Calculated properties

Compound & Space group & experiment & Theory & Volume [Å³/atom] \\
\hline
KIrSe$_{2}$ & R3m, No. 160 & - & PET-OMat-S (machine-learned potential) & 23.7 \\
LaCuS$_{2}$ & Pmma, No. 51 & LaCuS2 (P21/c): volume = 20.70 Å³/atom (diffraction) & vdW-DF2 & 26.8 \\